Calculations on Ti₂AlC MAX phase (P6₃/mmc) (under biaxial strain of -2% in the (0001) plane) with GGA-PBEsol yield a volume of 13.2 Å³ per atom.
Calculations on LaCu2 (P6/mmm) (+2.4% uniaxial strain along [0001]) with r²SCAN yield a density of states within about 0.2 eV of the Fermi level of 0.594 states/eV per atom, a mean Fermi velocity of 5.600 10⁵ m/s, a Drude plasma energy (mean over directions) of 5.205 eV, a Drude plasma energy (in the basal plane) of 5.598 eV, a Drude plasma energy (along c) of 4.312 eV and a resistivity times mean free path, ρλ (mean over directions) of 11.47 10⁻¹⁶ Ω m².
Calculations on antifluorite disodium selenide with TASK yield an electron effective mass of 0.33 electron masses.
With r²SCAN, we obtain for HfTi₂C₃ (hafnium titanium carbide) (P3̄m1) a bulk modulus of 253 GPa.
With GW (G0W0@PBE), we obtain for antifluorite dipotassium selenide (at p = 1 GPa) a calculated band gap of 3.93 eV.
With PET-OMAD-S (machine-learned potential), we obtain for CaMg2Sb2 (P-3m1) a formation energy of -0.73 eV per atom.
Calculations on HAlO2 (Pmn21) (+3% biaxial strain in the (001) plane) with GGA-PBEsol yield a lattice constant a of 2.922 Å, a lattice constant b of 4.309 Å, a lattice constant c of 4.642 Å, a density of 3.409 g/cm³, a mean distance to the nearest neighbour of 1.369 Å and a shortest distance from Al to its first shell of neighbours of 1.874 Å. In experiments on HAlO2 (Pmn21), a = 2.832, b = 4.224, c = 4.713 Å (diffraction, on the paper's own axes). In experiments on unstrained HAlO2 (δ, Pmn21), the density is 3.533 g/cm³.
Calculations on TiAg3 (P4/mmm) with r²SCAN yield a formation energy of 0.06 eV per atom.
With mBJ, we obtain for low quartz (silicon(IV) oxide) (under biaxial strain of +2% in the (0001) plane) an electron effective mass of 0.58 electron masses. Experimentally, SiO2 (amorphous) has an electron mass of 0.5 m_e (film, tunnelling effective mass, thermally grown thin oxide, Fowler-Nordheim tunnelling).
With PBE+SOC, we obtain for metallic silver a calculated band gap of 0.00 eV. As measured, it has a band gap of 0 eV (a metal, no gap).
Calculations on ZrPtGe (zirconium platinum germanide) (F4̄3m) (uniaxially strained by -3% along [110], zero transverse strain) with SevenNet-l3i5 (machine-learned potential) yield an energy relative to the unstrained cell of 11.57 meV/atom and a uniaxial stress, positive in tension of -6.250 GPa.
With r²SCAN, we obtain for K (Fm-3m) a bulk modulus of 3 GPa. In the lab, K (Im-3m) shows a bulk modulus of 3.1 GPa (isothermal, static compression).
With GGA-PBEsol, we obtain for LiRhO₂ (lithium rhodium oxide) (R3̄m) a density of 5.070 g/cm³, a mean distance to the nearest neighbour of 1.837 Å, a lattice constant a of 3.146 Å, a lattice constant c of 16.26 Å and a mean distance from the Li site to its 2 nearest neighbours of 1.768 Å.
Calculations on cooperite (platinous sulfide) (under biaxial strain of -3% in the (001) plane) with HSE06 yield a calculated band gap of 1.43 eV. When unstrained PtS (P42/mmc) is measured, the optical gap is 0.8 eV (300 K, direct).
Calculations on BeZn3Se4 (P-43m) with PBE0@PBE yield a calculated band gap of 3.70 eV.
Calculations on zinc-blende boron nitride (under biaxial strain of -0.5% in the (001) plane) with MACE-MPA-0 (machine-learned potential) yield an energy relative to the unstrained cell of 0.693 meV/atom and a mean in-plane stress, positive in tension of -3.777 GPa.